Simulation summary

Calculations on LiNiAu6 in Fm-3m with r²SCAN yield a volume of 16.0 Å³ per atom.
Calculations on the (0001) surface of Hf2TaW3 in P63/mmc with r²SCAN yield a surface energy of 3.17 J/m².
With r²SCAN, we obtain for a (110) slab of La2ScAlO6 in P2_1/c a surface energy of 1.42 J/m².
Calculations on a (201) slab of W2MoCl6 in Cmce with r2SCAN+rVV10 yield a surface energy of 0.27 J/m².
Calculations on SrPbSe2 in R-3m with HSE06 with spin-orbit coupling yield an excess of the least direct gap over the band gap by HSE06 with spin-orbit coupling of 0.00 eV and a narrowing of HSE06's band gap by spin-orbit coupling of 0.46 eV.
Calculations on Cd3Al7B12 in P-6m2 with r²SCAN yield a volume of 10.7 Å³ per atom.
Calculations on Cu2Ga3Al3TeS9 in P1 with r²SCAN yield a density of 3.64 g/cm³, an energy above competing phases of 51 meV/atom and a cohesive energy of 3.97 eV/atom.
With r²SCAN, we obtain for Ti11SnO24 in P-31m a net moment of 0.00 μB per atom.
In the lab, SnTe (Fm-3m) shows a formation enthalpy of -60.67 kJ/mol (298 K, mass spectrometry of the vapour). Calculations on SnTe in Pnma with r²SCAN yield an energy of formation of -0.26 eV per atom.
Calculations on the (22-3) surface of Cs4CdSb4As10 in C2 with r2SCAN+rVV10 (remark: perhaps lowered by a distortion) yield a surface energy of 0.18 J/m².
With r²SCAN, we obtain for Ba10Th5Ta8W2N30 in I4/m a shear modulus of 69 GPa and a Young's modulus of 176 GPa.
With r²SCAN, we obtain for CsAlSnO4 in P2_1 a volume of 18.7 Å³ per atom.
With r²SCAN, we obtain for SrNb3O6 in P6_322 a shear modulus of 75 GPa and a Young's modulus of 188 GPa.
Calculations on a (001) slab of Ti2Pd9Sb in P4/mmm with RPA, on RPBE's structures yield an adsorption energy of H in the RPA of -0.48 eV, an adsorption energy of CO in the RPA of -0.83 eV and an adsorption energy of H less that of CO in the RPA of 0.35 eV.
With HSE, we obtain for Sr2Ca2Ru2O9 in P321 a volume of 13.7 Å³ per atom.
Measurements on AgAlO2 (R-3m) find a band gap of 3.2 eV (3-layer polytype, powder, diffuse reflectance). With an optimally tuned hybrid with spin-orbit coupling, we obtain for delafossite AgAlO2 in R-3m a calculated band gap of 3.50 eV.
With r²SCAN, we obtain for the (011) surface of NaGaO2 in Pna21 a surface energy of 1.25 J/m².
With r²SCAN, we obtain for NaTi2Nb2N5 in C2/m a bulk modulus of 268 GPa.
With HSE, we obtain for RbKSnO3 in C2/c a calculated least direct gap of 3.84 eV and a calculated band gap with spin-orbit coupling of 3.84 eV.
With r²SCAN, we obtain for 3R-Ta2CS2 a net moment of 0.00 μB per atom.
Calculations on Cs2CuSc3Se6 in P321 with r2SCAN+rVV10 yield a bulk modulus of 28 GPa.
With r2SCAN+rVV10, we obtain for TiNb4Se8 in P6_3/mmc a density of 6.53 g/cm³, an energy above competing phases of -19 meV/atom, a cohesive energy of 5.28 eV/atom and a states at Fermi level of 0.29 per eV per atom.
Calculations on the (110) surface of ZnAu2GeO4 in I-42d with r²SCAN yield a surface energy of 0.78 J/m².
Calculations on KScTe2 in R-3m (element: Sc) with r2SCAN, with a core hole yield a mean Sc 2p3/2 binding energy with a core hole of 399.99 eV and a range of the Sc 2p3/2 binding energies over the sites of 0.00 eV.
Calculations on Mn4GeSi in P4mm with r²SCAN yield a bulk modulus of 112 GPa.
With HSE, we obtain for TlYZnS3 in Cmcm a calculated least direct gap of 3.19 eV and a calculated band gap with spin-orbit coupling of 2.93 eV.
Calculations on BiAl2Se4 in P4/nnc with r2SCAN+rVV10 yield a bulk modulus of 26 GPa.
Calculations on Sc6Al4N3 in P4/mmm with r²SCAN yield an energy of formation of -1.22 eV per atom.
With r²SCAN, we obtain for KC3ON4H in C2/c (no spin) a density of 2.11 g/cm³ and a cohesive energy of 5.27 eV/atom.
Calculations on BaCu4O4 in P4/nbm with r²SCAN yield an energy of formation of -1.11 eV per atom.
With r2SCAN, against HSE06's band edges, we obtain for interstitial Cu in Zr3GeO8 in I-42m a defect's donor level, below the conduction-band bottom of 0.95 eV, a defect's acceptor level, above the valence-band top of 4.77 eV and a defect's deepest level, from the nearer band edge of 2.49 eV.
Calculations on Li2Ag4Be3Ge3S12 in Pc with HSE yield a calculated least direct gap of 3.05 eV, a calculated band gap with spin-orbit coupling of 3.05 eV and an energy above competing phases of 5 meV/atom.